Calculated properties

r2SCAN shifted to the HSE06 gap run on SrTb2O4 (Pnma) finished: refractive index at long wavelengths = 1.93, electronic permittivity = 3.71, refractive index at 589 nm = 1.96, birefringence at long wavelengths = 0.037, birefringence at 589 nm = 0.040, Abbe number = 44
r2SCAN+rVV10 shifted to the HSE06 gap run on CsTiCl5 (Imm2) finished: refractive index at long wavelengths = 1.70, electronic permittivity = 2.90, refractive index at 589 nm = 1.76, birefringence at long wavelengths = 0.083, birefringence at 589 nm = 0.104, Abbe number = 17
r2SCAN shifted to the HSE06 gap run on Cs2Rb3AtO6 (C2/m) finished: refractive index at long wavelengths = 1.80, electronic permittivity = 3.25, refractive index at 589 nm = 1.86, birefringence at long wavelengths = 0.029, birefringence at 589 nm = 0.040, onset of direct absorption at 1 per μm = 3.03 eV
r2SCAN shifted to the HSE06 gap run on Tl3MnSb2S6 (P-1) finished: refractive index at long wavelengths = 3.55, electronic permittivity = 12.6, refractive index at 589 nm = 4.18, birefringence at long wavelengths = 0.535, birefringence at 589 nm = 0.594, onset of direct absorption at 1 per μm = 0.79 eV
r2SCAN+rVV10 shifted to the HSE06 gap run on AgCd2InS4 (Cm) finished: refractive index at long wavelengths = 2.40, electronic permittivity = 5.77, refractive index at 589 nm = 2.50, birefringence at long wavelengths = 0.021, birefringence at 589 nm = 0.200, onset of direct absorption at 1 per μm = 1.38 eV
r2SCAN shifted to the HSE06 gap run on cubic Ca2Si finished: refractive index at long wavelengths = 3.15, electronic permittivity = 9.92, refractive index at 589 nm = 2.95, onset of direct absorption at 1 per μm = 1.06 eV, calculated onset above band gap = 0.04 eV, onset of direct absorption at 10 per μm = 1.37 eV; vs observed: Ca2Si (Pnma): refractive index 3.53 (film, transmission and reflection spectra)
r2SCAN+rVV10 shifted to the HSE06 gap run on CsNaP3 (Fmmm) finished: refractive index at long wavelengths = 2.69, electronic permittivity = 7.26, refractive index at 589 nm = 3.04, birefringence at long wavelengths = 0.937, birefringence at 589 nm = 1.664, onset of direct absorption at 1 per μm = 1.20 eV
r2SCAN+U+rVV10 shifted to the HSE06 gap run on Rb3Fe2Cl9 (P-3m1) finished: refractive index at long wavelengths = 1.91, electronic permittivity = 3.64, refractive index at 589 nm = 2.02, birefringence at long wavelengths = 0.017, birefringence at 589 nm = 0.028, Abbe number = 8.4
r2SCAN shifted to the HSE06 gap run on BaSi2O2N2 (Cmc21) finished: refractive index at long wavelengths = 1.86, electronic permittivity = 3.44, refractive index at 589 nm = 1.88, birefringence at long wavelengths = 0.034, birefringence at 589 nm = 0.035, Abbe number = 53
r2SCAN+rVV10 shifted to the HSE06 gap run on Rb3TlCe2Se6 (C2/m) finished: refractive index at long wavelengths = 2.55, electronic permittivity = 6.51, refractive index at 589 nm = 3.16, birefringence at long wavelengths = 0.357, birefringence at 589 nm = 0.646, onset of direct absorption at 1 per μm = 1.36 eV
r2SCAN+U+rVV10 shifted to the HSE06 gap run on CsLaCo2Br8 (R-3) finished: refractive index at long wavelengths = 1.84, electronic permittivity = 3.39, refractive index at 589 nm = 1.89, birefringence at long wavelengths = 0.029, birefringence at 589 nm = 0.037, Abbe number = 26
r2SCAN shifted to the HSE06 gap run on GeRuTe (P21/c) finished: refractive index at long wavelengths = 4.32, electronic permittivity = 18.7, refractive index at 589 nm = 4.64, birefringence at long wavelengths = 0.608, birefringence at 589 nm = 0.741, onset of direct absorption at 1 per μm = 1.19 eV
r2SCAN shifted to the HSE06 gap run on KCeVO5 (C2/c) finished: refractive index at long wavelengths = 1.94, electronic permittivity = 3.75, refractive index at 589 nm = 1.99, birefringence at long wavelengths = 0.158, birefringence at 589 nm = 0.174, Abbe number = 23
r2SCAN shifted to the HSE06 gap run on Sb2(HPO3)3 (P-1) finished: refractive index at long wavelengths = 1.74, electronic permittivity = 3.01, refractive index at 589 nm = 1.77, birefringence at long wavelengths = 0.073, birefringence at 589 nm = 0.079, Abbe number = 35
r2SCAN shifted to the HSE06 gap run on Eu6UO12 (R-3) finished: refractive index at long wavelengths = 2.09, electronic permittivity = 4.38, refractive index at 589 nm = 2.18, birefringence at long wavelengths = 0.079, birefringence at 589 nm = 0.079, Abbe number = 14
r2SCAN+rVV10 shifted to the HSE06 gap run on C12H14N2O2S (P21) finished: refractive index at long wavelengths = 1.77, electronic permittivity = 3.12, refractive index at 589 nm = 1.80, birefringence at long wavelengths = 0.094, birefringence at 589 nm = 0.104, Abbe number = 29
r2SCAN shifted to the HSE06 gap run on Rb6PoO6 (R-3) finished: refractive index at long wavelengths = 1.80, electronic permittivity = 3.23, refractive index at 589 nm = 1.87, birefringence at long wavelengths = 0.007, birefringence at 589 nm = 0.008, onset of direct absorption at 1 per μm = 3.02 eV
r2SCAN shifted to the HSE06 gap run on Eu(OH)F (C2/m) finished: refractive index at long wavelengths = 1.84, electronic permittivity = 3.37, refractive index at 589 nm = 2.15, birefringence at long wavelengths = 0.092, birefringence at 589 nm = 0.210, onset of direct absorption at 1 per μm = 2.01 eV
r2SCAN+U+rVV10 shifted to the HSE06 gap run on CsCrCl3 (C2/c) finished: refractive index at long wavelengths = 1.73, electronic permittivity = 3.01, refractive index at 589 nm = 1.76, birefringence at long wavelengths = 0.037, birefringence at 589 nm = 0.039, Abbe number = 40
r2SCAN+rVV10 shifted to the HSE06 gap run on Na2MgTe2 (Ibam) finished: refractive index at long wavelengths = 2.23, electronic permittivity = 4.98, refractive index at 589 nm = 2.39, birefringence at long wavelengths = 0.046, birefringence at 589 nm = 0.059, Abbe number = 10
r2SCAN+rVV10 shifted to the HSE06 gap run on Ba5Cu2S6 (Pbam) finished: refractive index at long wavelengths = 2.24, electronic permittivity = 5.01, refractive index at 589 nm = 2.39, birefringence at long wavelengths = 0.064, birefringence at 589 nm = 0.079, onset of direct absorption at 1 per μm = 2.36 eV
r2SCAN+U+rVV10 shifted to the HSE06 gap run on CsAgVBr6 (C2) finished: refractive index at long wavelengths = 2.09, electronic permittivity = 4.35, refractive index at 589 nm = 2.51, birefringence at long wavelengths = 0.404, birefringence at 589 nm = 1.729, onset of direct absorption at 1 per μm = 1.27 eV
r2SCAN+U shifted to the HSE06 gap run on Mn2Ti3V(PO4)6 (P1) finished: refractive index at long wavelengths = 1.85, electronic permittivity = 3.42, refractive index at 589 nm = 1.75, birefringence at long wavelengths = 0.153, birefringence at 589 nm = 0.164, onset of direct absorption at 1 per μm = 1.65 eV
r2SCAN+rVV10 shifted to the HSE06 gap run on C12H12Cu2N2O10 (P-1) finished: refractive index at long wavelengths = 1.95, electronic permittivity = 3.82, refractive index at 589 nm = 2.10, birefringence at long wavelengths = 0.693, birefringence at 589 nm = 0.911, onset of direct absorption at 1 per μm = 2.94 eV
r2SCAN shifted to the HSE06 gap run on SrTcO4F (C2/m) finished: refractive index at long wavelengths = 1.77, electronic permittivity = 3.14, refractive index at 589 nm = 1.82, birefringence at long wavelengths = 0.045, birefringence at 589 nm = 0.049, Abbe number = 25
r2SCAN shifted to the HSE06 gap run on double perovskite La2ZnTiO6 finished: refractive index at long wavelengths = 2.16, electronic permittivity = 4.65, refractive index at 589 nm = 2.21, birefringence at long wavelengths = 0.025, birefringence at 589 nm = 0.026, Abbe number = 31
r2SCAN shifted to the HSE06 gap run on Cm3NbO7 (Cmcm) finished: refractive index at long wavelengths = 2.18, electronic permittivity = 4.76, refractive index at 589 nm = 2.24, birefringence at long wavelengths = 0.059, birefringence at 589 nm = 0.069, Abbe number = 26
r2SCAN+rVV10 shifted to the HSE06 gap run on cubic perovskite CsCdBr3 finished: refractive index at long wavelengths = 1.93, electronic permittivity = 3.73, refractive index at 589 nm = 2.02, onset of direct absorption at 1 per μm = 2.45 eV, calculated onset above band gap = 0.51 eV, onset of direct absorption at 10 per μm = 4.79 eV; vs observed: CsCdBr3 (hexagonal, P63/mmc): refractive index 1.76 (at 1000 nm)
r2SCAN shifted to the HSE06 gap run on RbY(SeO4)2 (P-3) finished: refractive index at long wavelengths = 1.62, electronic permittivity = 2.62, refractive index at 589 nm = 1.63, birefringence at long wavelengths = 0.025, birefringence at 589 nm = 0.026, Abbe number = 55
r2SCAN+rVV10 shifted to the HSE06 gap run on Rb3La2AcTe6 (C2/m) finished: refractive index at long wavelengths = 2.38, electronic permittivity = 5.65, refractive index at 589 nm = 2.63, birefringence at long wavelengths = 0.134, birefringence at 589 nm = 0.218, onset of direct absorption at 1 per μm = 2.80 eV
r2SCAN shifted to the HSE06 gap run on CaPtO3 (Pnma) finished: refractive index at long wavelengths = 2.78, electronic permittivity = 7.72, refractive index at 589 nm = 3.14, birefringence at long wavelengths = 0.138, birefringence at 589 nm = 0.225, onset of direct absorption at 1 per μm = 2.37 eV
r2SCAN shifted to the HSE06 gap run on Ba2As2O7 (P-1) finished: refractive index at long wavelengths = 1.73, electronic permittivity = 2.98, refractive index at 589 nm = 1.75, birefringence at long wavelengths = 0.014, birefringence at 589 nm = 0.015, Abbe number = 53